Computed values

compound; symmetry; system; experiment; theory; mean atomic volume [Å3/atom]
In2O3 (indium(III) oxide); C2/m; (001) plane strained biaxially by +1.5%; unstrained In2O3 (R-3c): volume = 12.61 Å³/atom (diffraction); MACE-MPA-0 (machine-learned potential); 12.9
Ru2Al3; I4/mmm; at 2.5 gigapascals; -; DFT-r2SCAN; 13.3